Within HSE06, orthorhombic antiperovskite Sr₃SiO is found to have a computed band gap of 0.7 eV. In the lab, it shows a band gap of 0.84 eV (powder, diffuse reflectance).